Calculated properties

Within r²SCAN, cotunnite-type TaON is found to have a volume of 9.2 Å³/atom. As measured, TaON (P21/c) has a volume of 10.66 Å³/atom (diffraction).